First-principles data

compound & space group & system & lab value & theory & remark & result \\
\hline
MgCu$_2$Zn$_4$ & I4/mmm & - & - & DFT-HSE06 & - & mean density of states in a window of roughly ±0.2 eV centred on E$_F$ 0.264 states/eV per atom \\
Fe6AlIn3Si6 & P1 & - & - & DFT-HSE06 & - & ΔE$_f$ 0.26 eV per atom \\
RuOs$_2$Pd$_4$ & C2/m & - & - & DFT-r2SCAN & - & calculated E$_{gap}$ 0.00 eV \\
ordered Sr$_{0.5}$Ca$_{0.5}$Ag & P4/mmm & (110) facet, d$_{slab}$ = 10.6 Å & - & DFT (LDA) & - & WF 2.08 eV \\
4Hb-tantalum disulfide & - & I substitutional on S ($\mathrm{I_{S}}$) (site 1 of 2), 1 out of 24 & - & HSE06+D3(BJ) & - & substitution energy 0.98 eV \\
o-erbium manganite & - & - & ErMnO3 (P63cm): volume 12.32 Å³/atom (293 K, diffraction) & DFT-PBEsol & - & mean atomic volume 10.6 A^3/atom \\
LaMnNP & P4/nmm & neutral La vacancy ($\mathrm{V_{La}}$), pure-element reservoirs, 32-atom supercell & - & DFT-PBEsol & - & E$_{form}$ 4.67 eV \\
Sc3BiTe2 & I4/mmm & - & - & DFT (LDA) & - & mean density of states in a window of roughly ±0.2 eV centred on E$_F$ 0.667 states/eV per atom \\
BaRh$_2$Zn & R$\bar{3}$m & (10$\bar{1}$0) facet, d$_{slab}$ = 7.7 Å & - & DFT-HSE06 & doubtful: it includes the strain energy of another functional's geometry & surface energy σ 1.14 J/m^2 \\
AgTl2CrCl6 & C2/m & (010) surface, 13.8 Å film & - & mBEEF & - & largest single-site spin moment (m$_{max}$) 2.983 Bohr magnetons \\
ordered LaTa$_{0.5}$Nb$_{0.5}$O$_4$ & P2 & P substitutional on O ($\mathrm{P_{O}}$) (site 1 of 4), P doping level: 6.25% & - & DD-r2SCANH & - & calculated occupied-unoccupied gap 2.026 eV; net μ$_{spin}$ per cell 1 Bohr magnetons; largest single-site spin moment (m$_{max}$) 0.357 Bohr magnetons \\
Na$_2$PbGeSe$_4$ & Cm & neutral Pb-on-Se antisite ($\mathrm{Pb_{Se}}$) (site 2 of 3), pure-element reservoirs, 32-atom supercell & - & DFT-HSE06 & doubtful: it includes the strain energy of another functional's geometry & E$_{form}$ 2.60 eV \\
Re$_3$P$_4$ & P$\bar{1}$ & neutral Re vacancy ($\mathrm{V_{Re}}$) (6-fold site), 35-atom host supercell, Re-rich regime & - & TM & doubtful: it includes the strain energy of another functional's geometry & E$_{form}$ 2.06 eV \\
AuAlS$_2$ & P2/c & (010) facet, d$_{slab}$ = 10.6 Å & - & DFT-HSE06 & - & calculated minimum direct energy gap 2.604 eV \\
Fe2Co3Ga & C2/m & - & - & DFT-r2SCAN & - & mean atomic volume 11.6 A^3/atom \\
ZrNi$_2$Zn$_3$ & P6/mmm & neutral Ni-on-Zn antisite ($\mathrm{Ni_{Zn}}$), pure-element reservoirs, 36-atom supercell & - & DFT-r2SCAN & - & E$_{form}$ 0.27 eV \\